Simulation summary

Formula; Space group; System; Method; Remark; Result; observed
hexagonal ordered Hf0.5Ti0.5Zn2Al; P-6m2; -; r2SCAN; -; density of electronic states g(E) within roughly 0.2 eV on either side of the Fermi level 0.631 states/eV per atom; -
monoclinic YLu3Sb2Te2; Cm; -; PET-OMAD-S (machine-learned potential); doubtful: the reference from which the result counts may be unsound; ΔE_mix vs. R-3m Y2SbTe and R-3m Lu2SbTe 14.91 meV atom⁻¹; -
hexagonal gadolinium oxide; -; biaxial ε∥ = -2.4%, (10-10) plane; r2SCAN; -; magnetic moment 2.80 μB per atom; -
monoclinic PdPtGe2S4Se2; Cm; -; LDA; doubtful; electron effective mass 0.45 m_0; -
tetragonal PdAuAgIn intermetallic; I-4m2; -; r2SCAN-L; -; ΔHf -0.26 eV per atom; -
Ga4CN2O; I-42m; on the lattice of Al4CN2O; HSE06; -; computed VBM–CBM gap 3.31 eV; -
orthorhombic Sr2SiS4; Ama2; -; HSE06; -; computed minimum direct energy gap 4.434 eV; Sr2SiS4 (P21/m): optical gap 4.35 eV (roughly, the onset of absorption, at an unstated temperature, by diffuse reflectance, on a powder)
tetragonal calcium gold zinc germanide (CaAuZn2Ge); I4mm; -; PET-OMat-S (machine-learned potential); -; "G_VRH 22.38 GPa; modulus of elasticity (Hill average) 60.39 GPa; elastic constant C11 88.65 GPa; elastic constant C12 42.60 GPa; elastic constant C13 60.79 GPa; elastic constant C33 107.3 GPa"; -